Calculated properties

Crystal; Space group; System; Method; Calculated E_gap [eV]; experimental value
Ga3Li; Pm-3m; -; LDA; 0.0; -
NaBiCl4; -; sheet, +2% biaxial strain in its plane; LAK; 3.3; -
B2 NiAl; Pm-3m; -; revTPSS; 0.0; band gap 0 eV (CsCl structure, metallic, no gap)
alpha-BeBr2; -; -2.4% uniaxial strain along [001]; HSE06@PBE; 6.5; -
ReSSe; P-3m1, No. 164; on the lattice of WSSe; PBE+D3(BJ); 0.0; unstrained ReSSe (alloy, P-1): optical gap 1.39 eV (exciton peak in optical absorption)
TaNbO5; Pm, No. 6; at 12 GPa; HSE06@PBE; 4.7; -
Hf5NbC4; P-3m1, No. 164; -; r²SCAN; 0.0; -
BaZnO2; P3m1, No. 156; at 0.5 GPa; HSE06@PBE; 2.5; -